Experimentally, InPO4 (Cmcm) has a bulk modulus of 97 GPa (powder, synchrotron XRD in a diamond anvil cell). At the r2SCAN level, indium orthophosphate (InPO4) (I4_1/amd, #141) shows a B_0 of 163 GPa. At the r2SCAN level, ordered Ta0.5Nb0.5AsP (Cm, #8) shows a B_0 of 152 GPa. According to PET-OMAD-S (machine-learned potential), MgVPd2 (P4/mmm) has a B_0 of 141 GPa. According to rigid-ion Morse (force field), CaZn3O4 (Pm-3m, #221) has a B_0 of 150 GPa. At the MACE-MPA-0 (machine-learned potential) level, Ba2ScTaO6 (P4/mmm, #123) shows a B_0 of 144 GPa. At the PBEsol level, Li3PO4 (I-42m) shows a B_0 of 76 GPa. According to PET-MAD-S 1.6 (machine-learned potential), Rb2NaInICl3 (Pm, #6) has a B_0 of 14 GPa. According to SevenNet-0 (machine-learned potential), LiCd2GaS4 (I-42m, #121) has a B_0 of 42 GPa.